Computed values

Calculations on ZrTiZn4 (F-43m) (biaxially strained by +2.25% in the (001) plane, cell otherwise fixed) with GGA-PBEsol yield a net magnetic moment of 0.34 μB per atom. With GGA-PBEsol, we obtain for KCoO2 (P4/nmm) (biaxially strained by +2% in the (001) plane, cell otherwise fixed) (remark: not the ground state) a net magnetic moment of 1.00 μB per atom. With SCAN, we obtain for CaMn2Bi2 (P-3m1) (remark: not the ground state) a net magnetic moment of 1.97 μB per atom. With LDA (VWN), we obtain for L21 MnRh2Sb a net magnetic moment of 1.16 μB per atom. Calculations on Pt7Ni2 (P-31m) (7.5 GPa) with BEEF-vdW yield a net magnetic moment of 0.40 μB per atom. Calculations on BaIrF6 (R-3m) (ε_biax = -0.75% in the (11-20) plane) with AM05+SOC yield a net magnetic moment of 0.05 μB per atom. With SOGGA11, we obtain for TiCu2 (Fd-3m) a net magnetic moment of 0.62 μB per atom. Calculations on Ta2VC (P6_3/mmc) (cell parameters taken from Ta2AlC) with rev-vdW-DF2 yield a net magnetic moment of 0.12 μB per atom. Calculations on Gd3Na2InS6 (C2/m) with v2-sregTM yield a net magnetic moment of 1.75 μB per atom. Calculations on CoGe2 (Pnnm) (cell parameters taken from IrGe2) with HSE yield a net magnetic moment of 0.33 μB per atom. With HLE17, we obtain for Ba2CoZnO2Se2 (P3m1) (cell parameters taken from Sr2CoZnO2Se2) a net magnetic moment of 0.37 μB per atom. Calculations on Heusler MnCo2Si (Fm-3m) (ε_biax = +4.5% in the (110) plane) with BLYP yield a net magnetic moment of 1.25 μB per atom. In the lab, unstrained MnCo2Si (L2_1 full Heusler, Fm-3m) shows a saturation moment per atom of 1.248 μB (100 K, SQUID magnetometry).